First-principles data

[PET-OMat-S (machine-learned potential)] ordered Zr0.75Ti0.25O2 in No. 121, +1% equibiaxial strain in (001): mean atomic volume = 11 Å³ per atom
[HSE06@PBE] hexagonal La2O3 in P-3m1: calculated Eg = 5.7 eV; vs experimental value: band gap = 5.4 eV
[DFT (PBE)] ordered Hg0.5Zn0.5Se in No. 156, P3m1 configuration, 38% heteroatomic pairs: mean atomic volume = 27 Å³ per atom
[DFT-LDA] Zr2TiSnS8 in No. 10, uniaxial [100] strain of +1.5%, laterally clamped: D(E) averaged from about 0.4 eV below to about 0.4 eV above EF = 0.154 states/eV per atom, strain energy per atom = 2.060 meV per atom, applied uniaxial stress (σ > 0 for tension) = 2.058 GPa
[DFT (PBEsol)] SrHfCo2Ga10 in No. 47 (remark: doubtful: it includes the strain energy of another functional's geometry): heat of formation = -0.3 eV atom⁻¹
[HSE06@PBE] ordered Ge0.5Si0.5O2 in No. 65, -2% [001] uniaxial strain: calculated Eg = 5.1 eV
[DFT-LDA] TaNbC in No. 164 (remark: without LO-TO splitting): highest-frequency Γ mode without LO–TO splitting = 661 1/cm
[HSE06@PBE] Cs5RbI6 in No. 164: calculated Eg = 4.9 eV
[DFT (PBEsol)] TaNiAl2 in No. 139: mean atomic volume = 14 Å³ per atom
[DFT (PBEsol)] InGaNSb in P3m1, -2% biaxial strain in the (0001) plane (remark: doubtful): average Fermi velocity = 4.799 10⁵ m/s, strain energy per atom = 6.789 meV per atom
[DFT-LDA] cubic PbTiO3, starting symmetry: Pmmm: minimum optical phonon frequency ω_min at the Γ point (imaginary modes negative) = -138.6 1/cm, orientationally averaged electronic relative permittivity εr,∞ = 8.579; vs experimental value: PbTiO3 (P4mm): electronic permittivity = 7 (300 K)
[DFT (PBE)] Zr3Ge3N8 in No. 166: heat of formation = -0.5 eV atom⁻¹
[rSCAN] AuIn2Sn2 in No. 139 (remark: doubtful: it includes the strain energy of another functional's geometry): heat of formation = 0.1 eV atom⁻¹
[r2SCAN+D3(BJ)] Se3Cl2 in No. 14, -2.4% [100] uniaxial strain (remark: doubtful): directionally averaged hole effective mass (harmonic mean) = 2.662 m0
[DFT (PBEsol)] MgZn2O3 in No. 156, under 4 GPa pressure: me* = 0.21 m0
[HSE06@PBE] Cd3S2Se in No. 5, lattice fixed to that of Hg3S2Se: calculated Eg = 1.0 eV
[DFT (PBEsol)] BiSb3Se4Te2, nanosheet, biaxially strained in plane by +0.8%: ionization potential = 5.7 eV
[DFT-LDA] SbNbTe4, nanosheet, uniaxially strained in-plane by +3%, normal to a shortest lattice vector, remaining dimensions unchanged: D(E) averaged from about 0.2 eV below to about 0.2 eV above EF = 0.666 states/eV per atom
[rVV10] Mn2AsBr in No. 156: mean atomic volume = 24 Å³ per atom
[DFT-LDA] NiO in No. 131, +2% [100] uniaxial strain: mean atomic volume = 9 Å³ per atom; vs experimental value: unstrained NiO (Fm-3m): volume = 9.12 Å³/atom (diffraction)
[DFT (PBE)] NbMoO5 in No. 38: mean atomic volume = 14 Å³ per atom
[SevenNet-l3i5 (machine-learned potential)] HfWN2 in No. 174: minimum optical phonon frequency ω_min at the Γ point (imaginary modes negative) = 90.86 1/cm
[DFT (PBEsol)] BiSbTe in P3m1: a = 4.374 Å, lattice constant c = 17.51 Å, density = 7.871 g/cc, mean nearest-neighbor separation = 3.029 Å, shortest Sb–neighbor distance in the first coordination shell = 2.985 Å, maximum distance from Sb to its first-shell neighbors = 3.161 Å
[DFT-LDA] Sn in No. 221: D(E) averaged from about 0.4 eV below to about 0.4 eV above EF = 0.592 states/eV per atom